Calculated properties

Task: estimate the HSE06+D3(BJ) result for AsP (P-3m1).
Answer: density of electronic states g(E) within roughly 0.2 eV on either side of the Fermi level 0.113 states/eV per atom

Q: What does DFT-PBEsol give for InTlLi2I4 (P2/m)?
A: The volume per atom is 32.5 Å³ per atom.

Q: What does PET-OMat-S (machine-learned potential) give for MoNbGe4 (C2/m) (remark: without LO-TO splitting)?
A: The highest-frequency Γ mode without LO–TO splitting is 239 cm⁻¹.

Q: What does PET-OMat-S (machine-learned potential) give for ZnHg2MgSe4 (P-42m) (remark: without LO-TO splitting)?
A: The highest-frequency Γ mode without LO–TO splitting is 267 cm⁻¹.

Q: What does DFT-PBEsol give for Al2GaIn2Sb5 (Imm2)?
A: The bulk modulus B0 is 49 GPa.

Q: What does hybrid DFT (HSE06) give for Nb3C2 (R-3c)?
A: The computed band gap Eg is 0.00 eV.

Task: estimate the DFT-PBEsol result for Mg4IrAuIn2 (P-6m2).
Answer: volume per atom 19.8 Å³ per atom

Q: What does hybrid DFT (HSE06) give for Mg8SeSTe6 (Pm) (+2% uniaxial strain along [010], other dimensions held)?
A: The lowest zone-center optical phonon frequency (negative if imaginary) is 45.63 cm⁻¹.

Q: What does DFT (r2SCAN) give for GaIn2Y2N5 (R-3m)?
A: The mh* (harmonic average over directions) is 0.675 m₀.

Q: What does PET-OMat-S (machine-learned potential) give for Na2Ga2OSe3 (C2) (+1% uniaxial strain along [010], other dimensions held)?
A: The total energy per atom referenced to zero strain is 0.416 meV atom⁻¹ and the uniaxial tensile stress (negative in compression) is 0.571 GPa.

Task: estimate the SevenNet-l3i5 (machine-learned potential) result for Ba2TlVO6 (Fm-3m).
Answer: polycrystalline longitudinal sound velocity 5.076 km s⁻¹, transverse wave speed cT in a polycrystalline solid 2.654 km s⁻¹ and ΘD (elastic) 361.4 K

Task: estimate the DFT (LDA) result for Mg2Cd2HgTe5 (Imm2).
Answer: mh* (harmonic average over directions) 0.197 m₀

Q: What does WC give for In2Au2Ba (I4/mmm) (remark: doubtful: it includes the strain energy of another functional's geometry)?
A: The heat of formation is -0.58 eV atom⁻¹.

Task: estimate the HSE12s+SOC result for CrB-type ScSi (Cmcm).
Answer: density of electronic states g(E) within roughly 0.2 eV on either side of the Fermi level 0.401 states/eV per atom and mean magnitude of the group velocity on the Fermi surface 5.526 10⁵ m/s

Q: What does SCAN+rVV10 give for CaAgAs (P63mc)?
A: The volume per atom is 21.9 Å³ per atom.
As measured, CaAgAs (P-62m) has a volume of 21.32 Å³/atom (diffraction).

Task: estimate the SevenNet-l3i5+D3(BJ) (machine-learned potential) result for Ba4Nb2O9 (P63/m).
Answer: volume per atom 18.0 Å³ per atom

Q: What does PET-OMat-S (machine-learned potential) give for Zr3Zn (Pmm2)?
A: The heat of formation is -0.03 eV atom⁻¹.

Task: estimate the EAM (force field) result for B2 FeCo (Pm-3m) (biaxial ε∥ = -2%, (111) plane).
Answer: volume per atom 11.1 Å³ per atom
Experiment gives unstrained FeCo (Pm-3m) a volume of 11.66 Å³/atom (diffraction).

Task: estimate the DFT (LDA) result for Si3P4 (Fd-3m).
Answer: computed band gap Eg 0.00 eV

Q: What does DFT (r2SCAN) give for VNbO5 (P4/nmm) (remark: doubtful)?
A: The mh* (harmonic average over directions) is 2.050 m₀.

Q: What does DFT-PBEsol give for AlNi (Pmmn) (remark: without LO-TO splitting)?
A: The highest-frequency Γ mode without LO–TO splitting is 363 cm⁻¹.

Q: What does r2SCAN+rVV10 give for NbMo2Se2Te4 (P3m1) (at 1.5 GPa) (remark: without LO-TO splitting)?
A: The highest-frequency Γ mode without LO–TO splitting is 297 cm⁻¹.

Q: What does hybrid DFT (HSE06) give for InAl4N5 (R-3m) (+1.6% biaxial strain in the (0001) plane, other dimensions held)?
A: The computed lowest direct bandgap is 4.329 eV.
When Al0.8In0.2N (alloy, P63mc) is measured, the band gap is 4.24 eV (film, along c, 300 K, spectroscopic ellipsometry).

Q: What does QSGW give for MgCN2 (P6_3/mmc)?
A: The computed lowest direct bandgap is 7.061 eV.